Simulation summary

Compound	Space group	Case	Method	Remark	Result	expt.
Zn2Pd3	Cmmm	spin-orbit: if heavy	r²SCAN	-	resistivity at 300 K of a square wire 8 nm wide in r2SCAN, with any correction for spin-orbit coupling 19.3 μΩ cm	-
Cs2In2Sb2I	Immm	(107) surface	r2SCAN+rVV10	-	surface energy 0.28 J/m²	-
Ti3Nd4O12	R-3	-	r²SCAN	-	bulk modulus 175 GPa	-
RhMnO4	P-42_1m	-	r2SCAN+U	-	volume 9.8 Å³ per atom	-
KMgAlP2	P2/m	-	HSE06	-	volume 23.3 Å³ per atom	-
4H-silicon	-	-	r²SCAN	-	bulk modulus 97 GPa	Si (Fd-3m): bulk modulus = 99 GPa (experimental reference value)
Sc2Mn5S8	I-4m2	-	r²SCAN	-	net moment 0.00 μB per atom	-
PtZnCu2O4	Cmmm	-	r2SCANh	-	volume 11.4 Å³ per atom	-
ordered K0.4Na0.4Li0.2InO2	R-3m	-	r²SCAN	-	bulk modulus 104 GPa	-
germanium diiodide	P6_3/mmc	-	r2SCAN+D4	-	density 5.00 g/cm³; energy above competing phases 130 meV/atom	-
Ni4LiO5	C2/m	-	r²SCAN	-	lead of parallel spins over the best other order -49.4 meV per magnetic atom	-
ZnCdMgAs2	P3m1	-	HSE06	-	computed band gap 0.88 eV	-
PON	Cc	-	r²SCAN	-	energy of formation -1.28 eV per atom	PON (alloy, I-42d): formation enthalpy = -371.7 kJ/mol (298 K, high-temperature solution calorimetry in sodium molybdate melt)
Ga5MgN6	P31m	-	r²SCAN	-	spin polarisation of the current, negative for the minority spin 0.00 %; lowest plasma frequency of any direction 2.10 eV; highest plasma frequency of any direction 2.26 eV; resistivity times mean free path 25.6 10⁻¹⁶ Ω m²; resistivity times mean free path, along the best axis 23.7 10⁻¹⁶ Ω m²; resistivity times mean free path, along the worst axis 30.1 10⁻¹⁶ Ω m²	-
Cu2Ga2Se3S	C2	-	HSE06	-	computed band gap 1.55 eV	CuGaS0.5Se1.5 (alloy, I-42d): optical gap = 1.67 eV (absorption)
Be2PoSe	I-42d	-	HSE06	-	computed least direct gap 2.49 eV; density 6.15 g/cm³; energy above competing phases 46 meV/atom	-
Ta3B4	Immm	-	isotropic Eliashberg theory in r2SCAN	-	superconducting temperature by isotropic Eliashberg theory 0.3 K	-
Ba2CeO4	P-62m	-	HSE06	-	computed band gap 3.92 eV	-
Cd5Cu2Cs4S8	C2	-	Boltzmann equation in the hybrid HSE06	-	mean width of the phonons, as a share of their frequency, in HSE06 at 300 K 9.3 %	-
ordered Mg0.2Zn0.8O	P3m1	-	phonons at Γ and the response to a field (r2SCAN)	-	static permittivity, as AMSET was given it 8.3; polar phonon's effective energy 72 meV	-
AlScMg12Li2O16	R-3m	-	r²SCAN	-	shear modulus 123 GPa; Young's modulus 292 GPa	-
SnBi3Sb6	R3m	-	r²SCAN	-	resistivity times mean free path 37.1 10⁻¹⁶ Ω m²; resistivity times mean free path, along the best axis 32.5 10⁻¹⁶ Ω m²; resistivity times mean free path, along the worst axis 51.9 10⁻¹⁶ Ω m²; spin polarisation of the current, negative for the minority spin 0.00 %	-
CaGa3N3	R3m	-	HSE06	-	complexity factor of the holes in HSE06 3.1; hole mass in HSE06, in the lightest direction 0.19 mₑ; hole mass in HSE06, in the heaviest direction 2.66 mₑ; least vertical distance from the holes' band to the next, near its edge, in HSE06 0.79 eV; assured complexity factor of the holes in HSE06 3.1; assured density-of-states mass of the holes in HSE06 1.06 mₑ	-
RaLuAcTiO6	F-43m	-	PBE0, of the electrons alone, at long wavelengths	-	birefringence 0.000; refractive index 2.134	-
trirutile iron(II) tantalate	-	-	r2SCAN+U	-	lowest optical vibration at Γ 36 cm⁻¹	-
alpha-vanadyl sulfate	-	-	r2SCAN+U	the magnetic order is undecided	net moment 0.14 μB per atom	-
AlHf2C MAX phase	-	-	the Boltzmann equation for a metal (r2SCAN, scaled by Ziman's formula, with PBEsol's spin-orbit correction)	-	phonon-limited resistivity at 77 K by Ziman's formula in r2SCAN, with any correction for spin-orbit coupling 2.24 μΩ cm	-
Cd4SiAs4	I41/amd	-	r2SCAN+rVV10	-	volume 23.9 Å³ per atom	-
MgGe4Te5	I4	-	r2SCAN+rVV10	-	net moment 0.00 μB per atom	-
ScCd6KTe8	P-3m1	-	r²SCAN	-	electronic permittivity by r2SCAN 7.12	-
Au2Pd5Ti	P4/mmm	-	r²SCAN	-	bulk modulus 178 GPa	-
(001) Mg2SbN surface	P2/m	-	r²SCAN	-	surface energy 0.86 J/m²	-